## ordered BeCd₀.₂₅Zn₀.₇₅Te₂ (P3m1, #156)
GGA-PBEsol results
calculated band gap: 1.26 eV

## Ga₃AlN₃As (P3m1, #156), +1.2% shear strain between [1-100] and [11-20]
r²SCAN results
density of states within about 0.2 eV of the Fermi level: 0.107 states/eV per atom
energy relative to the unstrained cell: 0.291 meV/atom
shear stress: 0.737 GPa

## TiPt₂Se₄Te₂ (P3̄m1, #164), +2% uniaxial strain along [11-20]
r²SCAN+D3(BJ) results
volume: 23.0 Å³/atom

## intermetallic Fe₂Co₂Al (R3̄m, #166)
GGA-PBEsol results
net moment: 1.49 μB/atom

## 2H-tungsten diselenide (P6₃/mmc, #194), +1.5% biaxial strain in the (0001) plane
GFN1-xTB (tight binding) results
calculated smallest direct gap: 1.757 eV
lab value: unstrained WSe2 (P63/mmc): smallest direct gap 1.69 eV (0 K, reflectance of the A exciton)

## La₂Rh₄NiPdB₂ (I4/mmm, #139), -3% uniaxial strain along [001]
GGA-PBEsol results
density of states within about 0.2 eV of the Fermi level: 0.136 states/eV per atom
energy relative to the unstrained cell: 10.35 meV/atom
uniaxial stress, positive in tension: -7.533 GPa

## HfSnSe₃Te (P3m1, #156)
r²SCAN+D3(BJ) results
volume: 27.1 Å³/atom

## BeZnGe₂As₄ (I4̄2m, #121)
GGA-PBEsol results
remark: without LO-TO splitting
top optical phonon: 531 cm-1